DFT results

r2SCAN meta-GGA gives Mg2HgZn2Se5 (I-4m2) (under 1.5 GPa pressure) a volume change of -2.525 %.
HSE06 hybrid DFT predicts that BiSeO (I4/mmm) (remark: doubtful) has a harmonic mean of the directional hole effective masses of 0.584 mₑ.
r2SCAN+rVV10 predicts that w-BN (P63mc) has a formation energy per atom of -1.37 eV/atom. In experiments on it, the formation enthalpy is -262 kJ/mol, or -1.36 eV/atom (w-BN (wurtzitic), 298 K, derived from measured w-BN to h-BN transformation enthalpy, differential scanning calorimetry).
SG4 predicts that CsTlI2 (R3m) has an average volume per atom of 48.4 Å3/atom.
r2SCAN meta-GGA gives Sc3AgAl2 (P4/mmm) (in the unit cell of Sc3CuAl2) a mean NN distance of 2.891 angstrom and a mean Ag-site bond distance (CN = 8) of 2.909 angstrom.
DFT-LDA predicts that Ag2ScGe (P4/mmm) (remark: doubtful) has an average electron speed at the Fermi level of 4.996 10⁵ m/s.
DFT-LDA gives InGeGaTe3 (I4mm) (+1% biaxial strain in the (100) plane) an average volume per atom of 26.8 Å3/atom.
SevenNet-l3i5 (machine-learned potential) gives Cu2GeS2Te (Imm2) (remark: without LO-TO splitting) a highest optical phonon frequency at Γ of 321 cm-1.
rVV10 predicts that CH2N4 (P1) has a lowest Γ-point phonon frequency excluding acoustic modes (imaginary reported as negative) of 132.2 cm-1.
HSE06 hybrid DFT predicts that Ag2CdSnSe2Te2 (Fmm2) has a formation energy per atom of -0.37 eV/atom.
DFT (PBEsol) gives ZrIrAuAl (F-43m) a mean density of states in a window of roughly ±0.2 eV centred on EF of 0.588 states/eV per atom and an average electron speed at the Fermi level of 4.702 10⁵ m/s.
r2SCAN+D3(BJ) gives VF5 (Cc) (under 0.5 GPa pressure) (remark: doubtful: two programs disagree under rVV10) an average volume per atom of 13.4 Å3/atom. When VF5 (Pnma) at ambient pressure is measured, the volume is 14.16 Å³/atom (diffraction).
r2SCAN meta-GGA gives rock salt SrTe (Fm-3m) an average volume per atom of 37.8 Å3/atom.
HSE06 hybrid DFT gives KLi2F3 (Immm) (-1.6% biaxial strain in the (010) plane) a computed minimum direct band gap of 9.489 eV, an E_strain of 1.552 meV/atom and a direction-averaged in-plane stress σip (positive for tension) of -1.384 GPa.
DFT (PBEsol) gives DyTi2Co2 (I4/mmm) (uniaxial strain ∥ [100]: +1.5%, transverse dimensions constant) a net spin moment of 0.97 μB/atom.
MS2 predicts that LaYSeTe (R3m) has a mean density of states in a window of roughly ±0.2 eV centred on EF of 0.444 states/eV per atom and an average electron speed at the Fermi level of 4.533 10⁵ m/s.